Benchmark for ErMnNi4 (F-43m)

Lattice constant a: calculated: PBEsol 6.792 Å | measured: 6.96 Å (polycrystal, Debye-Scherrer X-ray diffraction)